GFN1-xTB (tight binding) run on Zr₂Se (P6₃/mmc) (remark: doubtful: it relaxed to a cell whose proportions differ from the given one's by over 8%) finished: density of states N(E) averaged over approximately EF ± 0.2 eV = 3.872 states/eV per atom
BEEF-vdW run on Sr₂TlTaO₆ (Fm3̄m) finished: volume = 15.0 Å^3/atom
PBEsol run on Cs₄PdPtH₄ (Cmmm) (remark: doubtful) finished: average ε∞ = 5.261, n_avg (long-wavelength limit, mean over directions) = 2.294
PBEsol run on TaN (P6̄2m) finished: volume = 11.2 Å^3/atom [lab value: volume 11.34 Å³/atom (diffraction)]
HSE06 run on CsRbHOI (Cm) (remark: doubtful: the cells may differ in a second way, such as a distortion that only some of them made, so their differences needn't come from the stated change) finished: calculated band-gap energy = 4.70 eV
HSE06 run on KGeO3 (P4mm) (remark: without LO-TO splitting) finished: highest Γ-point phonon frequency = 807 cm^-1
PBEsol run on ilmenite-type ZnTiO₃ finished: static dielectric constant κ = 26.1 [lab value: static permittivity 21 (ceramic, at microwave frequency)]
TM run on Ac₂PH₂Br (P3̄m1) finished: volume = 21.8 Å^3/atom
r²SCAN run on Cu₂CrInO₄ (C2/m) (remark: not the ground state) finished: transverse wave speed cT in a polycrystalline solid = 2.843 km/s, Debye temperature ΘD from the average sound velocity = 413.1 K
HSE06 run on Lu₂SnN (R3̄m) finished: density of states N(E) averaged over approximately EF ± 0.2 eV = 0.197 states/eV per atom, mean carrier speed at the Fermi energy = 7.570 10⁵ m/s
G0W0+BSE run on CsHO (Cmc2₁), (001)-plane biaxial strain: +3% finished: EB of the lowest-lying direct exciton = 0.699 eV, refractive index n at 589 nm with electron-hole interaction = 1.759
PBEsol run on RaSrBiAsO₆ (R3) finished: lowest ω_opt(Γ) (< 0 if imaginary) = 48.17 cm^-1
PBEsol run on NiAuPb₂ (P3̄m1), (101̄0)-plane biaxial strain: -3.6% finished: density of states N(E) averaged over approximately EF ± 0.2 eV = 0.510 states/eV per atom, mean carrier speed at the Fermi energy = 7.477 10⁵ m/s, mean biaxial stress (tension positive) = -4.488 GPa
LDA run on Zn₃Si (Pmmm) (remark: doubtful: it includes the strain energy of another functional's geometry) finished: enthalpy of formation = 0.17 eV atom⁻¹
BEEF-vdW run on Sc₂PdAg (P4/mmm) finished: lowest ω_opt(Γ) (< 0 if imaginary) = 83.61 cm^-1
HSE06 run on Ba₂AgCuTe₂F₂ (P4̄m2), pressurized to 2 GPa finished: calculated smallest direct gap = 2.338 eV
EAM (force field) run on Ni5Ag (P4/mmm) finished: lowest ω_opt(Γ) (< 0 if imaginary) = 70.93 cm^-1
PBEsol run on MgYCu₂Si₂ (P3̄m1), in the MgYPt₂Si₂ lattice finished: calculated band-gap energy = 0.00 eV
r2SCAN+rVV10 run on Fe₂Co₃Pd (P4mm) finished: magnetic moment per atom = 2.00 μ_B/atom
r²SCAN run on Na₄SiCN₄ (C2/m) finished: static dielectric constant κ = 8.1
DD-RSH-CAM run on LaTaN₂O (Pmc2₁) finished: calculated smallest direct gap = 2.665 eV [lab value: LaTaN2O (alloy, Imma): band gap 2.0 eV (optical measurement)]
TM run on LiAgZnBr₄ (I4̄) finished: enthalpy of formation = -1.01 eV atom⁻¹
PBEsol run on TaAu₄ (C2/m) finished: bulk modulus B0 = 198 GPa
revTPSS run on Ga₄PNSb₂ (Pmm2) (remark: doubtful: it includes the strain energy of another functional's geometry) finished: enthalpy of formation = 0.01 eV atom⁻¹
PBEsol run on Sn₂Sb₂Te₅ (Cm) finished: volume = 32.3 Å^3/atom
r²SCAN run on Al4SnSb2Te (I-42m) finished: effective mass of electrons = 0.39 m_0
GFN1-xTB (tight binding) run on ordered Sn₀.₁₂₅Ge₀.₁₂₅Si₀.₇₅ (Pmm2) finished: lowest ω_opt(Γ) (< 0 if imaginary) = 48.97 cm^-1
M06-HF run on ordered Na₀.₅Rb₀.₅BiTe₂ (C2) finished: calculated smallest direct gap = 6.251 eV
PBEsol run on Ti₄AuAsN₂ (P6̄m2) finished: elastic stiffness c33 = 340.1 GPa, elastic stiffness c44 = 91.95 GPa, νH = 0.311, polycrystalline P-wave velocity = 6.172 km/s, transverse wave speed cT in a polycrystalline solid = 3.232 km/s, Debye temperature ΘD from the average sound velocity = 460.4 K
PET-OMat-S (machine-learned potential) run on Ta₃VRh₄ (I4/mmm) finished: transverse wave speed cT in a polycrystalline solid = 2.409 km/s, Debye temperature ΘD from the average sound velocity = 323.6 K
optB88-vdW run on RhSn₂ (I4/mcm) finished: calculated band-gap energy = 0.00 eV [lab value: band gap 0 eV (C16, a metal, no gap)]
PET-OMat-S (machine-learned potential) run on La₂Ir₂Ni (Immm), (001)-plane biaxial strain: +1.5% finished: E_strain = 5.740 meV atom⁻¹, mean biaxial stress (tension positive) = 2.786 GPa